With PBEsol, we obtain for a CoNiAl₂(100) slab (space group P2₁, no. 4) (13.7 Å thick) a work function φ of 4.62 eV.

Calculations on InSb₃Se₂Te₄ (space group P1, no. 1) with PBE+D3(BJ) yield a lattice parameter a of 4.199 Å, a length of lattice vector b of 7.200 Å and a length of lattice vector c of 10.10 Å.

Calculations on the (11-20) surface of Ba2N (space group R-3m) (10.1 Å film) with r²SCAN+D3(BJ)+SOC yield a density of states N(E) averaged over approximately EF ± 0.2 eV of 0.413 states/eV per atom.

Calculations on In2SeS (space group Pmn21) with PBEsol yield a lattice parameter a of 4.038 Å, a length of lattice vector b of 10.85 Å and a length of lattice vector c of 4.454 Å.

With PBE, we obtain for KNa2Nb3S9 (space group P3m1) (remark: doubtful: the cell and its end members may not have kept one structure) an excess enthalpy over a mechanical mixture of R3m KNbS₃ and R3m NaNbS₃ of 0.712 meV/atom.

With PBEsol+D3(BJ), we obtain for a 2D sheet of ordered AlSe₀.₅S₀.₅ (space group P6₃mc, no. 186) (2 ML) an energy of cleavage of 0.43 J/m^2.

Calculations on a hexagonal diamond Sn(0001) slab (H-passivated thin film, t = 3.8 Å) with rSCAN yield an ionization energy of 5.09 eV.

Calculations on neutral hydrogen in an interstitial position in LiPdO₆Cl (space group P312, no. 149) (27 atoms per supercell) with PBE yield a largest displacement of a host atom of 0.487 Å.

Calculations on HfZrTi₂O₈ (space group C222, no. 21) with PBEsol (remark: doubtful) yield a hole effective mass mh* harmonically averaged over directions of 2.592 m_e.

With PBEsol, we obtain for Te substituting for Sb in InGaAl2SbAs3 (space group Pm) (1 in 4) (remark: doubtful) a substitution energy of -0.14 eV.

Calculations on P substituting for O in rutile GeO2 (space group P42/mnm) (under -2% of biaxial strain in the (001) plane, 1 in 16) with PBEsol yield a M_tot per cell of 1 μB and a largest atomic spin magnetic moment of 0.307 μB.

With PBE, we obtain for Cr₆Cu₂CN (space group Fm3̄m, no. 225) a heat of formation of 0.07 eV/atom.

With HSE06@PBE, we obtain for a 2D sheet of ordered InTe₀.₅Se₀.₅ (space group R3m, no. 160) (2 ML) a calculated band gap Eg of 1.27 eV.

With PBE+D3(BJ), we obtain for the (100) surface of tetragonal LaOCl (space group P4/nmm) (8.3 Å film) (remark: doubtful: it includes the strain energy of another functional's geometry) a surface formation energy of 0.84 J/m^2.

With PBE, we obtain for a rock-salt CdO(001) slab (11.9 Å thick) an average nearest-neighbour interatomic distance of 2.384 Å, a distance between the top and bottom atomic planes of the slab of 9.569 Å and a shortest interatomic distance of 2.377 Å.

Calculations on an ordered NbAs₀.₅P₀.₅(010) slab (space group Imm2, no. 44) (6.8 Å thick) with optB88-vdW yield a density of states N(E) averaged over approximately EF ± 0.2 eV of 0.657 states/eV per atom.

With rev-vdW-DF2, we obtain for silicon-site antimony (site 3 of 3) in Ti₃Ta₂Si₃ (space group Ama2, no. 40) (substituted fraction x = 1/12) (remark: doubtful: it includes the strain energy of another functional's geometry) a substitution energy of 1.82 eV.

Calculations on ZrTi₂SnTe₈ (space group P2/m, no. 10) with PBE+D3(BJ) yield a lattice parameter a of 6.378 Å, a length of lattice vector b of 7.801 Å and a length of lattice vector c of 6.774 Å.

With PBE, we obtain for γ-Ni (remark: doubtful: the average over energy may be far from the value at the Fermi level itself, and can even change the other way) a density of states N(E) averaged over approximately EF ± 0.4 eV of 1.549 states/eV per atom.

With WC, we obtain for a neutral lithium antisite on the vanadium site in Li₂VAlO₄ (space group Pmmn, no. 59) (32 atoms per supercell) a M_tot per cell of 4 μB and a largest atomic spin magnetic moment of 1.335 μB.

With LDA, we obtain for a Ga₂GeTe(112̄0) slab (space group R3m, no. 160) (8.3 Å thick) an average nearest-neighbour interatomic distance of 2.487 Å, a distance between the top and bottom atomic planes of the slab of 7.149 Å and a shortest interatomic distance of 2.412 Å.

With r2SCAN, we obtain for a 2D sheet of TiS₂ (space group P3̄m1, no. 164) (5 ML) a work function φ of 5.94 eV.

Calculations on a neutral H interstitial in CdMgSSe (space group R3m) (28-atom cell) with mBJ (remark: doubtful) yield a M_tot per cell of 0.000 μB and a largest atomic spin magnetic moment of 0.000 μB.

With PBE, we obtain for Ru₄Co₂CuNiAl₄ (space group C2/m, no. 12) a volumetric mass density of 8.152 g/cc, an average nearest-neighbour interatomic distance of 2.512 Å, a lattice parameter a of 8.204 Å, a length of lattice vector b of 6.015 Å, a length of lattice vector c of 6.541 Å and an angle β between the conventional lattice vectors a and c of 108.3 deg.

With LDA, we obtain for GaBP₂ (space group R3m, no. 160) an elastic constant C33 of 294.1 GPa, an elastic constant C44 of 76.51 GPa, a Poisson's ratio (Voigt–Reuss–Hill average) of 0.210, an empirical Vickers hardness estimate of 12.69 GPa, a polycrystalline longitudinal sound velocity of 7.705 km/s and a polycrystalline transverse sound velocity of 4.669 km/s.

Calculations on Zn substituting for Si (next to 4 Co) in Co2NiSi6 (space group C2/m) (1 in 24) with PBE yield a density of states N(E) averaged over approximately EF ± 0.4 eV of 0.295 states/eV per atom.

Calculations on a thin (001)-oriented layer of NiAl (around 10 Å in thickness, indices relative to the ordered structure's axes, outermost Al exchanged for Sn) with PBE yield a work function φ of 4.13 eV.

With HSE06@PBE, we obtain for AlN (space group F4̄3m, no. 216) a calculated min. direct gap of 5.508 eV. Measurements on AlN (F-43m) find a smallest direct gap of 5.93 eV (film, spectroscopic ellipsometry).

With PBEsol, we obtain for Ru₂PtNi (space group Cm, no. 8) a heat of formation of 0.06 eV/atom.

With PBEsol, we obtain for a L12 Ag₃Au(111) slab (space group Pm3̄m, no. 221) (9.4 Å thick) a work function φ of 4.74 eV.

With MACE-MPA-0 (machine-learned potential), we obtain for Co₆NiPtSi₈ (space group R3, no. 146) an elastic constant C44 of 90.74 GPa, an ω_max(Γ) of the simulation cell of 410.6 cm⁻¹ and an excess enthalpy over a mechanical mixture of R3 Co₃PtSi₄ and R3 Co₃NiSi₄ of 4.123 meV/atom.

Calculations on TlGaTe₂ (space group I4/mcm, no. 140) with r2SCAN yield an average volume per atom of 31.8 Å³ per atom. Measurements on it find a volume of 30.48 Å³/atom (diffraction).